DFT results

Q: What does DFT-PBE give for Zn at the Ag position in L12 AgPt₃ (on 1 of 8 sublattice sites)?
A: The unit-cell parameter a is 3.988 Å, the average distance from the dopant site to its 12 nearest neighbors is 2.785 Å and the volumetric strain based on volume per atom is -0.611 %.

Q: What does DFT-PBEsol give for neutral interstitial N in silver (Ag) in Fm-3m (supercell size: 27 atoms)?
A: The largest host-atom relaxation distance is 0.125 Å.

Q: What does RPBE give for the ordered Sr₀.₅Ca₀.₅Br₂ (11-20) surface in R-3m (7.8 Å thick) (remark: doubtful: it includes the strain energy of another functional's geometry)?
A: The specific surface energy is 0.13 J m⁻².

Task: estimate the DFT-PBEsol result for the zinc-blende mercury telluride (1 1 0) surface (11.5 Å thick).
Answer: mean distance to the closest neighbouring atom 2.778 Å, film thickness (nucleus to nucleus) 9.627 Å and smallest interatomic separation 2.755 Å

Task: estimate the DFT-PBE result for Sn₂SiGeO₈ in Imm2.
Answer: mean atomic volume 10.8 Å^3/atom

Task: estimate the PET-MAD-S 1.6+D3(BJ) (machine-learned potential) result for ordered InTe₀.₅Se₀.₅ in R3m.
Answer: polycrystalline shear modulus in the Voigt-Reuss-Hill approximation 14.37 GPa, Hill-averaged Young's modulus 36.58 GPa, elastic stiffness constant C11 61.86 GPa, elastic stiffness constant C12 19.98 GPa, elastic stiffness constant C13 12.55 GPa and elastic stiffness constant C33 37.22 GPa

Q: What does PET-OMat-S (machine-learned potential) give for Cu₆GaSn in P-6m2?
A: The mean atomic volume is 13.5 Å^3/atom.

Q: What does PBE+D3(BJ) give for Ta2PdSe6 in C2/m?
A: The mean layer spacing is 6.048 Å.

Q: What does DFT-PBEsol give for the (100) surface of Sn3Se2Te in Immm (8.7 Å film)?
A: The conduction band minimum below the vacuum level is 3.83 eV.

Q: What does PET-OMAD-S (machine-learned potential) give for the ordered Mg₀.₈Cd₀.₂S (1 0 0) surface in I-4m2 (8.1 Å thick)?
A: The specific surface energy is 0.56 J m⁻².

Task: estimate the PET-OMAD-S (machine-learned potential) result for the (001) surface of Tc in Fm-3m (9.7 Å film).
Answer: specific surface energy 3.27 J m⁻²

Task: estimate the DFT-PBE result for Zn substituting for Au in AuCu2AsS4 in P-42m (1 in 4).
Answer: substitution energy E_sub -1.83 eV

Task: estimate the DFT-PBEsol result for the (100) surface of ThCr2Si2-type BaPd2As2 in I4/mmm (6.7 Å film).
Answer: workfunction 3.72 eV

Experiment gives SnSeS (alloy, P-3m1) a band gap of 1.59 eV (nanostructure, diffuse reflectance).
Task: estimate the HSE06@PBE result for SnSeS in Imma.
Answer: calculated maximum bandgap in the neighbourhood of the Fermi energy 1.116 eV and calculated E_LUMO − E_HOMO 1.116 eV

Q: What does DFT-PBE give for B2 W₀.₅Mo₀.₅ in Pm-3m?
A: The DOS near EF (about ±0.2 eV) is 0.520 states/eV per atom and the mean Fermi speed is 6.228 10⁵ m/s.

Task: estimate the MACE-MPA-0 (machine-learned potential) result for the ordered GaP₀.₅As₀.₅ (1 0 0) surface in Pmn2₁ (5.9 Å thick).
Answer: specific surface energy 0.66 J m⁻²

Q: What does PET-OMat-S (machine-learned potential) give for ordered W₀.₂₅Mo₀.₇₅N in P-6m2?
A: The elastic stiffness constant C44 is 215.0 GPa.

Task: estimate the DFT-PBE result for a (11-20)-oriented film of ordered In₀.₅Al₀.₅P (t_film ≈ 8 Å, surface ∥ parent {110}_cubic, outermost P → As).
Answer: conduction band minimum below the vacuum level 3.92 eV

Q: What does r2SCAN+rVV10 give for HfSSe in P3m1?
A: The calculated Eg (direct) is 1.833 eV.

Q: What does rigid-ion Morse (force field) give for Zn₂SnGeO₆ in R3?
A: The mean atomic volume is 10.2 Å^3/atom.

Experimentally, La3Al11 (Immm) has a = 4.431 Å (diffraction, on the paper's own axes).
Task: estimate the DFT (r2SCAN) result for La3Al11 in Immm.
Answer: unit-cell parameter a 4.430 Å, lattice parameter b 10.07 Å and lattice parameter c 13.14 Å

Task: estimate the DFT-PBEsol result for NbMoB₄ in P6/mmm.
Answer: unit-cell parameter a 3.075 Å, lattice parameter c 6.476 Å, density 7.268 g cm⁻³, mean distance to the closest neighbouring atom 1.984 Å and smallest interatomic separation 1.775 Å

Q: What does SevenNet-l3i5 (machine-learned potential) give for Se substituting for As in rock-salt AlAs in Fm-3m (1 in 27)?
A: The substitution energy E_sub is -0.86 eV.

Q: What does MACE-MPA-0 (machine-learned potential) give for a substitutional Au dopant in tantalum (Ta) in Im-3m (on 1 of 32 sublattice sites)?
A: The substitution energy E_sub is -0.34 eV.